Simulation summary

| Formula | Space group | System | Theory | Remark | Static dielectric constant ε_0 | measured |
|---|---|---|---|---|---|---|
| Li7TaO6 | R3 | -1.5% biaxial strain in the (11-20) plane | PBEsol | - | 12.3 | - |
| NaCuC2 | P4/mmm, #123 | -0.5% axial strain in the [100] direction | r²SCAN | doubtful | 6.5 | - |
| TlHfS2Cl | P21/m | +1.5% uniaxial strain along [010] | r²SCAN | - | 23.1 | - |
| CuScCl4 | I-4, #82 | at the lattice parameters of CuInCl4 | r²SCAN | - | 5.1 | - |
| Ba4In2AlGaO10 | Imm2 | - | r²SCAN | - | 15.4 | - |
| FrCsAgGaCl6 | F-43m, #216 | - | r²SCAN | - | 9.7 | - |
| α-PbBiVO5 | - | at 7.5 GPa | PBEsol | - | 29.9 | - |
| calcium titanate-type magnesium aluminium oxide | - | +2.25% axial strain in the [100] direction | r²SCAN | - | 16.3 | unstrained MgAl2O4 (Fd-3m): static permittivity = 8.75 (microwave dielectric measurement) |
| ordered BeZn0.5Cd0.5Se2 | I-4, #82 | - | r²SCAN | - | 9.1 | - |
| CaMgZnWO6 | R3, #146 | - | r²SCAN | - | 22.0 | - |
| CaSbO2Cl | P21/m, #11 | under biaxial strain of -1% in the (001) plane | r²SCAN | - | 11.6 | - |
| LiCa2NSe | P4/mmm, #123 | - | PBEsol | doubtful | 21.9 | - |
| Rh2O3(II)-type gallia | - | under biaxial strain of +1% in the (100) plane | r²SCAN | - | 15.9 | unstrained Ga2O3 (C2/m): static permittivity = 9.8 |
| 6H-carborundum | P63mc, #186 | +3% biaxial strain parallel to (11-20), zero out-of-plane strain | PBEsol | - | 11.0 | unstrained SiC (6H, P63mc): static permittivity = 9.7 |
| TlHF2 | R-3m | - | PBEsol | - | 14.6 | - |
| MgPbF6 | R-3, #148 | at the lattice parameters of CdPbF6 | PBEsol | - | 6.0 | - |
| Al2CS | I-42d, #122 | - | r²SCAN | - | 9.9 | - |
| Mg2ScNbO6 | R3 | - | PBEsol | - | 20.7 | - |
| 2H-silver aluminium oxide | - | under biaxial strain of -1.5% in the (11-20) plane | GAM | - | 10.8 | - |
| ordered Cs0.5K0.5CaAs | P4mm, #99 | at the lattice parameters of CsKCa2P2 | PBEsol | - | 12.2 | - |
| gallium orthotantalate | Cmmm, #65 | - | PBEsol | - | 39.6 | - |
| ordered Mg0.25Zn0.25Cd0.5S0.5Se0.5 | Pm, #6 | - | r²SCAN | - | 8.8 | - |
| LaBiO4 | I41/a | - | r2SCAN+D3(BJ) | - | 40.1 | - |
| rhombohedral tetraaluminium tricarbide | - | - | PBEsol | - | 17.3 | - |